C22H22Cl2S2 (P-1): calculated and measured properties

### Volume
| source | value | notes |
|---|---|---|
| r2SCAN+rVV10 | 9.51 Å³/atom | calculated |
| lab | 10.00 Å³/atom | 100 K, diffraction |
| lab | 9.95 Å³/atom | 120 K, diffraction |